Simulation summary

orthorhombic RuGa2 in Fddd; r²SCAN; heat of formation -0.4 eV atom⁻¹; vs measured: formation enthalpy -123 kJ/mol, or -0.425 eV per atom (give or take 0.017, by direct synthesis calorimetry)
HgCl in I4/mmm, on the r2SCAN+rVV10 structure; G0W0 from PBE; theoretical minimum direct energy gap 4.27 eV
TmPt2 in Fd-3m; PET-OMat (a learned potential that was trained on PBE), at its own relaxed structure and not DFT's; atomic volume 19 Å³/atom; vs measured: volume 17.97 Å³/atom (diffraction)
α-MoO3 in Pnma; HSE06+D3 (remark: D3 may have made this false); theoretical band gap 3.4 eV; vs measured: optical gap 3.05 eV (direct edge, optical spectra)